Bi₃InSe₆ (No. 166), ordering with R3̄m symmetry, 17% of pairs unlike by GFN1-xTB (tight binding) → volume 25.7 Å³ per atom
Ba2LaNbO6 (C2/m) by vdW-DF2 → volume 17.2 Å³ per atom; vs expt.: volume = 16.10 Å³/atom (diffraction)
CsTaAs2O8 (C2/m) by DFT-LDA → volume 16.8 Å³ per atom
VPt₃ (No. 194) by r2SCAN meta-GGA → volume 14.7 Å³ per atom; vs expt.: VPt3 (Pm-3m): volume = 14.59 Å³/atom (diffraction)
V₄Pd₄AgAu₃ (No. 5), +1% isotropic strain within the (001) plane by DFT (PBEsol) (remark: doubtful) → volume 14.8 Å³ per atom
RhAuCu₄ (No. 47), +3% isotropic strain within the (001) plane by PET-OMAD-S (machine-learned potential) → volume 13.0 Å³ per atom
silicon(IV) selenide (No. 72), under an applied pressure of 6 GPa by r2SCAN+D3(BJ) → volume 22.4 Å³ per atom; vs expt.: SiSe2 (Ibam) at ambient pressure: volume = 28.28 Å³/atom (diffraction)
fcc argon (No. 225), under an applied pressure of 6 GPa by DFT-LDA → volume 22.2 Å³ per atom